Computed values

We ran r²SCAN+rVV10 on orthorhombic Tl$_4$BrCl$_3$ (space group Pmmm) and found that its volume is 28.2 Å³/atom. When orthorhombic Pt$_2$Ni$_2$FeTh (space group Amm2) is calculated with r2SCAN, the volume is 15.9 Å³/atom. We ran r2SCAN on tetragonal PbAlPt$_2$Li$_4$ (space group I$\bar{4}$2d) and found that its volume is 15.2 Å³/atom. When orthorhombic VMnO$_4$ (space group Pnc2) is calculated with r2SCAN, the volume is 9.6 Å³/atom. When tetragonal InKIBr (space group P4/mmm) is calculated with PBE, the volume is 41.3 Å³/atom. When rhombohedral VTiN$_2$ (space group R$\bar{3}$m) is calculated with PBE, the volume is 9.2 Å³/atom. When full-Heusler GaZrCo$_2$ is calculated with PBE, the volume is 13.9 Å³/atom. When rhombohedral Ag$_3$K$_3$As$_2$ (space group R$\bar{3}$m) is calculated with r²SCAN+rVV10, the volume is 26.9 Å³/atom. Experiment gives Ag3K3As2 (R-3m) a volume of 27.64 Å³/atom (diffraction).